First-principles data

Cs₂CuAsCl₆ (space group No. 225) by MACE-MPA-0 (machine-learned potential) (remark: doubtful: it relaxed to a cell whose proportions differ from the given one's by over 8%) → V/N 28.2 Å3/atom
BaPbF6 (space group R-3) by r2SCAN → V/N 15.0 Å3/atom [lab value: BaPbF6 (R-3m): volume 15.08 Å³/atom (diffraction)]
TaNO (space group No. 12), +1.6% (100) biaxial strain by MACE-MPA-0 (machine-learned potential) → V/N 14.1 Å3/atom [lab value: unstrained TaNO (C2/m): volume 13.51 Å³/atom (diffraction)]
Pb₃Sn₂Se₅ (space group No. 139) by PBEsol → V/N 27.5 Å3/atom